According to r2SCAN, hafnium titanium nitride (Hf3TiN4) (space group R-3m) has an average volume per atom of 11.1 Å³/atom.
At the r2SCAN level, orthorhombic ε-gallia shows an average volume per atom of 10.2 Å³/atom. As measured, Ga2O3 (C2/m) has a volume of 10.44 Å³/atom (273 K, diffraction).
At the r2SCAN level, Sr2GeSe4 (space group Ama2) shows an average volume per atom of 29.4 Å³/atom. Experimentally, Sr2GeSe4 (Ama2) has a volume of 28.70 Å³/atom (diffraction).
At the r2SCAN+rVV10 level, Na2C2O4 (space group P21/c) shows an average volume per atom of 11.4 Å³/atom. Experiment gives it a volume of 11.71 Å³/atom (140 K, diffraction).
At the r2SCAN level, silver mercury fluoride (AgHg6F12) (space group R-3) shows an average volume per atom of 15.9 Å³/atom.
According to r2SCANh, CsK(ClO4)2 (space group R-3m) has an average volume per atom of 17.1 Å³/atom.
At the r2SCAN level, Ti2GaAl (space group P4/mmm) shows an average volume per atom of 15.7 Å³/atom.
According to r2SCAN+rVV10, gittinsite (CaZrSi2O7) has an average volume per atom of 12.3 Å³/atom. When it is measured, the volume is 12.38 Å³/atom (diffraction).
At the r2SCAN level, calcium beryllium oxide (CaBeO2) (space group I-42d) shows an average volume per atom of 10.1 Å³/atom.
At the r2SCAN+U level, manganese vanadium oxide (Mn2VO5) (space group Pnma) shows an average volume per atom of 12.3 Å³/atom.
According to HSE06, In2Ge2O7 (space group Fd-3m) has an average volume per atom of 10.4 Å³/atom. In experiments on In2Ge2O7 (C2/m), the volume is 12.54 Å³/atom (diffraction).
According to r2SCAN, tin telluride (Sn2Te3) (space group R-3m) has an average volume per atom of 32.8 Å³/atom.
According to r2SCAN, calcium tin fluoride (CaSnF4) (space group P4/mmm) has an average volume per atom of 14.9 Å³/atom.
At the r2SCAN level, PtAs (space group Cmc21) (no spin) shows an average volume per atom of 17.8 Å³/atom.
At the r2SCAN+D4 level, Ge4Se3S (space group P-1) shows an average volume per atom of 23.3 Å³/atom.
At the r2SCAN+rVV10 level, Zr5Ge2Sb2 (space group Cmce) shows an average volume per atom of 21.2 Å³/atom.
According to r2SCAN+rVV10, lithium silver germanide (Li3AgGe) (space group R3m) has an average volume per atom of 15.2 Å³/atom.
According to r2SCAN+U, AgNi2SeO6 (space group P1) has an average volume per atom of 10.6 Å³/atom.
According to r2SCAN, LaPdTl intermetallic (space group P-62m) has an average volume per atom of 24.6 Å³/atom. Experimentally, it has a volume of 24.02 Å³/atom (diffraction).
At the r2SCAN level, HfNbSn (space group Cmce) shows an average volume per atom of 20.9 Å³/atom.
At the r2SCAN level, hafnium tantalum aluminum carbide (HfTaAlC) (space group P-6m2) shows an average volume per atom of 15.2 Å³/atom.
At the r2SCAN level, GaAl2P3 (space group Cc) shows an average volume per atom of 20.4 Å³/atom.
At the r2SCAN level, vanadium aluminum germanide (V6AlGe) (space group Pm-3) shows an average volume per atom of 13.5 Å³/atom.
At the r2SCAN level, zirconium vanadium oxide (ZrVO4) (space group I41/a) shows an average volume per atom of 10.7 Å³/atom.